With PBEsol, we obtain for monoclinic CoMgTe4 [#14] a volume of 24.1 Å³/atom.
Calculations on half-Heusler SnPdZr with PBE yield a volume of 21.8 Å³/atom. Experiment gives SnPdZr (F-43m) a volume of 21.05 Å³/atom (diffraction).
With rev-vdW-DF2, we obtain for rhombohedral WSeTe [#160] a volume of 23.0 Å³/atom.
With r2SCAN, we obtain for Na2NiCl4 [I41/amd] (no spin) a volume of 21.0 Å³/atom.
With PET-OMAD-S (machine-learned potential), we obtain for orthorhombic Al6VY [#42] a volume of 16.7 Å³/atom.
Calculations on tetragonal Ga3P2As [#119] with PBEsol yield a volume of 20.9 Å³/atom.
Calculations on hexagonal In (indium metal) [#191] with LDA yield a volume of 25.5 Å³/atom. In experiments on In (I4/mmm), the volume is 26.02 Å³/atom (diffraction).
With PBEsol, we obtain for Sr2Nb2O7 [Cmc21] (-1% biaxial strain in the (100) plane) a volume of 13.5 Å³/atom. Measurements on unstrained Sr2Nb2O7 (Cmc21) find a volume of 13.58 Å³/atom (diffraction).
With LDA, we obtain for monoclinic Sc4Se3Te3 [#10] a volume of 25.4 Å³/atom.
With PBE, we obtain for CoAl [R-3m] (spins alternating (0001) planes) a volume of 12.4 Å³/atom.
With PBEsol, we obtain for monoclinic CoFeO2 [#10] (-1.5% (100) biaxial strain) a volume of 8.9 Å³/atom.
Calculations on trigonal Zr3Si5C8 [#156] with PBE yield a volume of 12.7 Å³/atom.
With PET-MAD-S 1.6 (machine-learned potential), we obtain for hexagonal AlNi4As3 [#187] (uniaxial [0001] strain of -1%) a volume of 13.8 Å³/atom.
With PBE, we obtain for β-tritin tetranitride (P63/m before relaxation) a volume of 17.2 Å³/atom.
Calculations on monoclinic InYN2 [#12] (uniaxial [100] strain of -2%) with PBEsol yield a volume of 13.4 Å³/atom.
With r2SCAN, we obtain for Hf2ZrTi2N5 [Imm2] a volume of 10.9 Å³/atom.
With PBE, we obtain for tetragonal Nb2ZrHfO8 [#115] (+2% (001) biaxial strain) a volume of 11.4 Å³/atom.
Calculations on Sn3Ge4Si5 [P3m1] with PET-OMAD-S (machine-learned potential) yield a volume of 24.2 Å³/atom.
Calculations on monoclinic MgGeO2 [#8] with LDA yield a volume of 11.5 Å³/atom.
With PBE, we obtain for tetragonal Pd2CoFe [#119] a volume of 13.6 Å³/atom.
Calculations on tetragonal Cu3Ca2Ba2HgO8 [#123] (-0.75% (100) biaxial strain) with CHGNet 0.3.0 (machine-learned potential) yield a volume of 15.1 Å³/atom.
With PET-MAD-S 1.6+D3(BJ) (machine-learned potential), we obtain for lonsdaleite (carbon) [#194] (under 8 GPa) a volume of 5.5 Å³/atom. In the lab, C (P63/mmc) at ambient pressure shows a volume of 5.56 Å³/atom (diffraction).
Calculations on monoclinic Ga3InO6 [#8] (uniaxial [010] strain of +2.25%) with PBE yield a volume of 12.0 Å³/atom.
Calculations on Sn4S5Se3 [Cm] (-1.6% biaxial strain in the (001) plane) with PBEsol yield a volume of 23.7 Å³/atom.